DFT results

RbNiCl3 (P63/mmc), -1% uniaxial strain along [0001] by DFT (r2SCAN) => mean atomic volume 25 Å3/atom; vs experiment: unstrained RbNiCl3 (P63/mmc): volume 24.74 Å³/atom (diffraction)
rock-salt MgSe (Fm-3m) by DFT (r2SCAN) => K$_{0}$ 67 GPa; vs experiment: bulk modulus 62.8 GPa (powder, energy-dispersive X-ray diffraction under pressure)
Cu$_{5}$NiSn$_{2}$ (#6) by PET-OMat-S (machine-learned potential) => lowest ω$_{opt}$(Γ) (< 0 if imaginary) 95.44 cm^-1
W2Mo2Se7Te (Cm), -0.75% biaxial strain in the (100) plane by HSE06@PBE => calculated minimum direct energy gap 1.548 eV
β-HfNCl, +1.5% (0001) biaxial strain, out-of-plane dimension fixed by PBE+D3(BJ) => calculated bandgap energy 2.2 eV; vs experiment: unstrained HfNCl (β, R-3m): band gap 3.5 eV (indirect, approximate)
rhombohedral perovskite KNbO$_{3}$, under 6 GPa by DFT (r2SCAN) => static relative permittivity 58; vs experiment: KNbO3 (Amm2) at ambient pressure: static permittivity 1000 (component relevant to r42)
HgZnSTe (#156) by Stillinger-Weber (force field) => Voigt–Reuss–Hill shear modulus 23.79 GPa, E$_{VRH}$ 63.58 GPa, stiffness matrix element C11 98.48 GPa, stiffness matrix element C12 50.90 GPa, stiffness matrix element C13 45.21 GPa, stiffness matrix element C33 102.0 GPa
rock-salt YAs (Fm-3m) by DFT (PBE) => D(E) averaged from about 0.2 eV below to about 0.2 eV above E$_{F}$ 0.111 states/eV per atom, intraband plasma frequency ω$_{p}$ (isotropic average) 2.288 eV, directionally averaged resistivity–mean free path product 65.00 10⁻¹⁶ Ω m²
WV3Se2Te6 (P3m1) by LAK => net spin moment 0.3 Bohr magnetons per atom
AgNaCl2 (R-3m), on the lattice of AgCuCl2 by DFT (PBEsol) => mean nearest-neighbour (NN) spacing 2.608 Å, average Na-site bond length (6 nearest neighbors) 2.602 Å
Zn$_{2}$ScAl$_{3}$O$_{8}$ (#166) by DFT (PBEsol) => density 4.549 g/cm³, mean nearest-neighbour (NN) spacing 1.939 Å, unit-cell parameter a 5.772 Å, cell length c 14.60 Å, average Sc-site bond length (6 nearest neighbors) 2.064 Å
Zn$_{2}$SeTe (#156), ε_[0001] = +1%, uniaxial by SevenNet-l3i5 (machine-learned potential) => lowest ω$_{opt}$(Γ) (< 0 if imaginary) 47.73 cm^-1
AlB$_{5}$N$_{6}$ (#155) by DFT-LDA => calculated minimum direct energy gap 3.670 eV
Sn$_{3}$SeTe$_{2}$ (#164), -0.75% (0001) biaxial strain by DFT (PBEsol) => elastic strain energy 0.759 meV atom⁻¹, average in-plane stress (σ$_{xx}$ + σ$_{yy}$)/2 (tensile > 0) -0.551 GPa
GeC$_{5}$Si$_{2}$ (#8) by GFN1-xTB (tight binding) => mean atomic volume 10 Å3/atom
RbKH4N2 (Pm) by DFT-LDA => electron effective mass m* 0.39 m_0
vacancy-ordered double perovskite Cs$_{2}$ZrI$_{6}$, +1.6% (001) biaxial strain by DFT (PBEsol) (remark: without LO-TO splitting) => highest optical phonon frequency at Γ 184 cm^-1
bcc K by PET-OMAD-S (machine-learned potential) => mean atomic volume 71 Å3/atom; vs experiment: volume 72.23 Å³/atom (78 K, diffraction)
L10 FePt (P4/mmm), -0.8% biaxial strain in the (001) plane by DFT (PBE) => lowest ω$_{opt}$(Γ) (< 0 if imaginary) 156.3 cm^-1
cubic GaP, -3% (001) biaxial strain by GFN1-xTB (tight binding) => elastic strain energy 14.52 meV atom⁻¹, average in-plane stress (σ$_{xx}$ + σ$_{yy}$)/2 (tensile > 0) -3.583 GPa
In$_{4}$NP$_{2}$As (#38), under 8 GPa by DFT (PBEsol) => unit-cell parameter a 3.869 Å, unit-cell edge length b 7.892 Å, cell length c 11.13 Å, density 5.963 g/cm³, mean nearest-neighbour (NN) spacing 2.308 Å
GeSi$_{7}$ (#25) by DFT-LDA => mean atomic volume 20 Å3/atom
Ni (Fm-3m), -0.8% uniaxial strain along [001] by SCAN => mean atomic volume 10 Å3/atom; vs experiment: unstrained Ni (Fm-3m): volume 10.94 Å³/atom (diffraction)
Cd$_{3}$HgS$_{2}$Se$_{2}$ (#8) by DFT (PBE) => formation enthalpy -0.5 eV atom⁻¹
pyrite-type PdS$_{2}$ by AM05 (remark: doubtful: it includes the strain energy of another functional's geometry) => formation enthalpy -0.2 eV atom⁻¹; vs experiment: PdS2 (Pbca): formation enthalpy -19.4 kcal/mol, or -0.28 eV/atom (298 K)
In$_{2}$BiBr (#44), +0.75% (001) biaxial strain by DFT (PBEsol) => D(E) averaged from about 0.2 eV below to about 0.2 eV above E$_{F}$ 0.319 states/eV per atom, mean carrier speed at the Fermi energy 6.677 10⁵ m/s, elastic strain energy 1.000 meV atom⁻¹, average in-plane stress (σ$_{xx}$ + σ$_{yy}$)/2 (tensile > 0) 0.561 GPa
HfZrTi$_{2}$Cr$_{8}$ (#156), using the HfZrTi$_{2}$W$_{8}$ cell parameters by r²SCAN+rVV10 (remark: doubtful) => net spin moment 1.6 Bohr magnetons per atom
GeSb$_{2}$Te$_{4}$, sheet by DFT-LDA (remark: doubtful) => E$_{vac}$ − E$_{CBM}$ 4.5 eV
KYMnO$_{4}$ (#57) by PBE+U => net spin moment 0.4 Bohr magnetons per atom
Ni$_{8}$Ge$_{3}$Si$_{5}$ (#6), -0.75% (001) biaxial strain by PET-OMat-S (machine-learned potential) => elastic strain energy 0.999 meV atom⁻¹, average in-plane stress (σ$_{xx}$ + σ$_{yy}$)/2 (tensile > 0) -1.681 GPa
AuCu$_{3}$Sb$_{4}$ (#10) by DFT (PBEsol) => formation enthalpy 0.0 eV atom⁻¹
Al$_{2}$AsSb (#25) by DFT-LDA => electron effective mass m* 0.14 m_0